DFT results

* CaSnO3 in Pnma: vdW-DF2 volume per atom 13 A^3/atom; vs lab value: volume = 12.42 Å³/atom (diffraction)
* δ-NbN: PBE+D3 volume per atom 11 A^3/atom; vs lab value: volume = 10.52 Å³/atom (diffraction)
* cubic FeCr2O4 in Fd-3m: r2SCAN+U, at 300 K with vibrations volume per atom 11 A^3/atom; vs lab value: volume = 10.50 Å³/atom (diffraction)
* TiS3 in P21/m: vdW-DF-cx volume per atom 18 A^3/atom; vs lab value: volume = 18.12 Å³/atom (293 K, diffraction)
* rhombohedral TlBiS2 in R-3m: vdW-DF-cx volume per atom 26 A^3/atom; vs lab value: volume = 26.59 Å³/atom (295 K, diffraction)
* D03 Fe3Ga: DFT (PBEsol) volume per atom 11 A^3/atom; vs lab value: Fe3Ga (Pm-3m): volume = 12.67 Å³/atom (diffraction)
* monoclinic Cs2ZnGe3S8 in P2_1/c: optB86b-vdW (remark: it relaxed far from the starting structure) volume per atom 27 A^3/atom; vs lab value: volume = 27.55 Å³/atom (293 K, diffraction)
* orthorhombic LiGaSe2: BEEF-vdW volume per atom 24 A^3/atom; vs lab value: volume = 22.98 Å³/atom (diffraction)
* hexagonal Ba3ZnSb2O9 in P6_3/mmc: HSEsol volume per atom 14 A^3/atom; vs lab value: volume = 14.29 Å³/atom (diffraction)
* hexagonal Ti3SiC2 in P6_3/mmc: BLYP volume per atom 13 A^3/atom; vs lab value: volume = 11.96 Å³/atom (diffraction)
* L12 NbRh3: OFR2 volume per atom 14 A^3/atom; vs lab value: volume = 14.34 Å³/atom (diffraction)
* orthorhombic NaB15 in Imma: DFT-LDA volume per atom 8 A^3/atom; vs lab value: volume = 7.92 Å³/atom (diffraction)
* BiVO2(SeO3)2 in P21/c: HSE06 hybrid DFT (remark: it relaxed far from the starting structure) volume per atom 15 A^3/atom; vs lab value: volume = 13.71 Å³/atom (293 K, diffraction)
* monoclinic NaSbS2: rev-vdW-DF2 volume per atom 24 A^3/atom; vs lab value: NaSbS2 (P-1): volume = 23.95 Å³/atom (diffraction)
* CaCu5-type LaNi5 in P6/mmm: r2SCAN meta-GGA volume per atom 14 A^3/atom; vs lab value: volume = 14.46 Å³/atom (diffraction)
* Ni3Ti-type HfPd3: PBE+D3 volume per atom 16 A^3/atom; vs lab value: volume = 15.57 Å³/atom (diffraction)